compound & symmetry & case & theory & remark & result & observed \\
\hline
BaSn5 & #191 & (11-20)-oriented surface, 8.0 Å slab & DFT-LDA & doubtful: it includes the strain energy of another functional's geometry & surface formation energy 0.64 J/m2 & - \\
HfSnSe4 & #164 & iodine incorporated on the selenium sublattice (I_Se) (next to 3 Hf), 1 out of 16 & WC & doubtful & net spin magnetisation per cell 0.332 μ_B; largest single-site spin moment (m_max) 0.073 μ_B & - \\
TaWS4 & #187 & - & vdW-DF-C09 & - & DOS near E_F (about ±0.4 eV) 0.329 states/eV per atom & - \\
CoNiSi2 & P4/mmm & (110) surface, 9.8 Å film & DFT (PBE) & doubtful: it includes the strain energy of another functional's geometry & surface formation energy 0.68 J/m2 & - \\
CoPt & - & (001) thin film, film thickness ca. 9 Å, Miller–Bravais indices {10-10} in the hexagonal parent, Si substitution at the outermost Pt positions & DFT (PBEsol) & - & average nearest-neighbor distance 2.434 angstrom; thickness t measured between outermost atomic centres 6.695 angstrom; substituent–host NN distance in the slab 2.314 angstrom & - \\
In2Ga2AlP5 & R3m & (11-20) surface, 6.0 Å film & DFT-LDA & - & calculated smallest direct gap 0.629 eV & - \\
hafnium carbide & #139 & neutral carbon monovacancy (V_C), (001)-oriented, in-plane biaxial strain of +1%, supercell size 32 atoms & DFT (PBEsol) & - & average outward movement of the atoms coordinating the defect site 0.080 angstrom; displacement d_max of the most displaced host atom 0.085 angstrom & - \\
silicon & #166 & phosphorus at a substitutional site (P_Si), biaxial ε_∥ = -2% on (111), 12.5% P & PW91 & - & calculated widest DOS gap near the Fermi level E_F 0.232 eV; calculated highest occupied to lowest unoccupied eigenvalue gap 0.000 eV & undoped Si (diamond structure, Fd-3m): band gap = 1.12 eV \\
ZnCd3Te4 & #215 & - & HSE06@PBE & - & calculated bandgap 1.60 eV & - \\
VNbO4 & #109 & (110)-oriented surface, 7.0 Å slab & SevenNet-0 (machine-learned potential) & - & surface formation energy 0.83 J/m2 & - \\
CsICl2 & R-3m & (11-20) surface, 15.0 Å film & DFT-LDA & - & average nearest-neighbor distance 2.765 angstrom; film thickness measured between the outermost atomic centers 12.27 angstrom; minimum interatomic distance 2.532 angstrom & - \\
L10 PdPt & #123 & - & DFT (PBE) & doubtful & DOS near E_F (about ±0.4 eV) 1.537 states/eV per atom & - \\
In5P3As2 & #119 & - & HSE06 hybrid DFT & - & calculated bandgap 1.01 eV & In5P3As2 (alloy, F-43m): band gap = 0.93 eV (film, 4 K, photoluminescence) \\
L12 YIn3 & - & - & r2SCAN+rVV10 & doubtful & mean Fermi velocity ⟨v_F⟩ 6.801 10⁵ m/s & - \\
BaPtSi3 & I4mm & La substituting for Ba, 1 in 5 & DFT (PBEsol) & - & substitutional energy -1.11 eV & - \\
HgZnS2 & #156 & (11-20)-oriented surface, 7.9 Å slab & DFT (PBEsol) & - & IP 5.92 eV & - \\
α-aluminum sulfide & #169 & chlorine incorporated on the sulfur sublattice (Cl_S) (site 2 of 3), 1 out of 18 & DFT (PBE) & - & substitutional energy 1.31 eV & - \\
Cs2CuF6 & Fm-3m & Rb substituting for Cs, 12.5% Rb & DFT-LDA & - & net spin magnetisation per cell 0.000 μ_B; largest single-site spin moment (m_max) 0.000 μ_B & - \\
Li4ZrPbO6 & #5 & - & DFT (PBE) & doubtful & hole effective mass m_h* harmonically averaged over directions 3.146 m_0 & - \\
CsGaTeS & #9 & - & PET-OMat-S+D3(BJ) (machine-learned potential) & - & VRH shear modulus G 5.89 GPa; modulus of elasticity (Hill average) 15.38 GPa; largest normal-mode wavenumber at the simulation cell's Brillouin-zone center 347.7 cm⁻¹; Poisson's ratio (Voigt–Reuss–Hill average) 0.306; polycrystalline longitudinal sound velocity 2.229 km/s; isotropic aggregate V_S 1.179 km/s & - \\
Ga2AlN2As & #156 & - & PBE+D3(BJ) & - & DOS near E_F (about ±0.4 eV) 0.144 states/eV per atom & - \\
PbSiC2 & #156 & - & AM05 & doubtful: it includes the strain energy of another functional's geometry & formation energy per atom 0.87 eV/atom & - \\
rutile molybdenum dioxide & - & - & DFT (PBEsol) & - & net magnetic moment μ 0.62 μB per atom & - \\
AgCdIn & #69 & (110)-oriented surface, 9.3 Å slab & SevenNet-l3i5 (machine-learned potential) & - & surface formation energy 0.44 J/m2 & - \\
C15 CaNi2 & Fd-3m & - & DFT (PBEsol) & - & DOS near E_F (about ±0.4 eV) 0.792 states/eV per atom & - \\
CoSBr & #59 & free-standing 2D crystal, 1-layer slab & DFT (PBE) & - & DOS near E_F (about ±0.2 eV) 0.346 states/eV per atom & - \\
InGaBi2 & P3m1 & - & MACE-MPA-0 (machine-learned potential) & - & lowest zone-center optical phonon frequency (negative if imaginary) 28.77 cm⁻¹ & - \\
RuNiGe2 & #4 & (001)-oriented surface, 9.5 Å slab & MACE-MPA-0 (machine-learned potential) & - & surface formation energy 1.51 J/m2 & - \\
tin antimonide & #119 & (100)-oriented surface, 9.1 Å slab & DFT (PBE) & - & E_vac − E_F 4.28 eV & - \\
Li2NbOsO6 & R-3 & - & DFT (PBEsol) & - & density ρ 6.299 g cm⁻³; average nearest-neighbor distance 1.957 angstrom; unit-cell edge length a 5.135 angstrom; lattice constant c 13.61 angstrom; average nearest-neighbor distance around Os (CN = 6) 1.941 angstrom; average nearest-neighbor distance around Nb (CN = 6) 1.977 angstrom & - \\
Pd4TeS7 & #146 & - & PET-OMat-S (machine-learned potential) & - & average volume per atom 18.6 Å^3/atom & - \\
In3GaTeSe3 & #156 & germanium incorporated on the indium sublattice (Ge_In) (next to 1 In and 3 Te), 1 out of 12 & PBE+D3(BJ) & doubtful & lattice constant c 16.61 angstrom & - \\